Compound, Space group, Method, Result, experiment
radium fluoride RaF2, Fm-3m, HSE06 hybrid DFT, "calculated smallest direct band-gap energy E_g,dir 8.16 eV; calculated E_g^SOC 7.62 eV", -
Na3Zn2SbO6, C2/m, r2SCAN meta-GGA, crystallographic density D_x 5.21 g/cm^3; decomposition energy (negative if stable) -14 meV atom⁻¹; cohesive energy E_c 3.93 eV atom⁻¹, -
indium aluminum phosphide In2AlP3, I-4m2, a thermal average over PBEsol's bands (fitted to HSE06's), electron conductivity effective mass (HSE06) 0.154 m₀, -
Sr2YTaO6, P21/c, r2SCAN meta-GGA, "κ_L along a at 300 K (BTE, r2SCAN) 3.02 W m-1 K-1; κ_ph(300 K) parallel to b from the Peierls–Boltzmann equation at the r²SCAN level 3.00 W m-1 K-1; lattice thermal conductivity along [001] at 300 K obtained by solving the BTE with r2SCAN force constants 3.18 W m-1 K-1; κ-weighted median phonon MFP (r2SCAN, BTE, 300 K) 25.0 nm; isotope-pure κ_ph at T = 300 K, averaged over directions (BTE, r2SCAN) 3.11 W m-1 K-1; 4ph scattering rate Γ_4ph normalised by the total rate for heat-carrying modes at 300 K (BTE with r2SCAN force constants) 11.2 %", -
aluminum fluoride AlF3, P4/nmm, r2SCAN meta-GGA, average volume per atom 11.7 Å^3/atom, volume 11.63 Å³/atom (diffraction)
orthorhombic LaInO3, Pnma, DD-r2SCANH with spin-orbit coupling, calculated energy band gap 5.24 eV, -
Mg2HgTe3, Cc, r2SCAN meta-GGA, optical dielectric constant calculated with r2SCAN 6.61, -
CuGa5Se4S4, P-42m, DD-r2SCANH with spin-orbit coupling, DD-r2SCANH minimum direct gap minus fundamental gap 0.19 eV, -